Simulation summary

Within r2SCAN, In₃BP₃Sb in P3m1, No. 156 (using the Ga₃BP₃Sb cell parameters) is found to have a mean NN distance of 2.284 angstrom and an In-site bond length averaged over the 4 nearest neighbours of 2.424 angstrom.
When CF5NS2 (P-1) at ambient pressure is measured, the volume is 15.72 Å³/atom (diffraction). CF₅NS₂ in P1̄, No. 2 (2 GPa) was studied in rVV10, where its V/N equals 13.2 Å^3/atom.
Within PBEsol, NbCo₂Cu in Fm3̄m, No. 225 ((001)-plane biaxial strain: +1.5%) is found to have a V/N of 12.1 Å^3/atom.
Within r2SCAN, ordered LiBa₀.₅Ca₀.₅As in P3̄m1, No. 164 is found to have a min. optical phonon freq. at Γ (imag. as negative) of 74.34 cm-1.
Li2BaTe2 in I4/mmm was studied in PBEsol+D3(BJ), where its E_form equals -1.33 eV per atom.
In4BiN3 in P-43m was studied in r2SCAN, where its average DOS within approximately ±0.4 eV of the Fermi level equals 0.416 states/eV per atom, its GH equals 20.94 GPa, its Young's modulus E in the Hill approximation equals 58.36 GPa, its maximum zone-centre phonon frequency ω_max of the modelled cell equals 410.0 cm-1, its mixing enthalpy with respect to F4̄3m InN and F4̄3m InBi equals 404.1 meV atom⁻¹ and its νH equals 0.393.
MnInAl in Pmmm, No. 47 was studied in HSE06, where its net magnetization equals 0.00 Bohr magnetons per atom.
Within PBEsol, TaW₃Mo₄ in Pmmm, No. 47 is found to have a Debye temperature (elastic) of 401.7 K.
Li₃MoO₃F₃ in R3, No. 146 was studied in BEEF-vdW, where its V/N equals 10.8 Å^3/atom.
BeSiP2 in I-42d was studied in PBEsol, where its V/N equals 16.5 Å^3/atom.
Rh₂CuGa in Fm3̄m, No. 225 was studied in LDA, where its average DOS within approximately ±0.2 eV of the Fermi level equals 0.963 states/eV per atom and its average electron speed at the Fermi level equals 3.549 10⁵ m/s.
Ba2NiAgN in P4/mmm was studied in r2SCAN, where its average DOS within approximately ±0.2 eV of the Fermi level equals 0.507 states/eV per atom, its direction-averaged Drude plasma frequency equals 3.341 eV, its in-plane Drude plasma frequency equals 2.898 eV, its bare c-axis plasma frequency ωp,c equals 4.087 eV, its product of resistivity and electron mean free path, averaged over directions equals 22.79 10⁻¹⁶ Ω m² and its in-plane ρλ product equals 32.52 10⁻¹⁶ Ω m².
Within PBEsol, CsAgBr₂ in R3̄m, No. 166 is found to have a min. optical phonon freq. at Γ (imag. as negative) of 48.76 cm-1, an average high-frequency dielectric constant of 3.997, a static refractive index n(0) averaged over directions of 1.999 and a birefringence (ne − no) of -0.080.
Within r²SCAN+rVV10, HgMg3S2Te2 in R3m is found to have an E_form of -1.06 eV per atom.
Within PET-OMat-S+D3(BJ) (machine-learned potential), HfSn₄S₆Se₄ in P3m1, No. 156 ((0001)-plane biaxial strain: +0.75%) (remark: without LO-TO splitting) is found to have a maximum zone-center phonon frequency (no LO-TO splitting) of 341 cm-1.
Within r2SCAN, Rb2CdThSe4 in P2/m is found to have a mh* (harmonic average over directions) of 0.703 m0.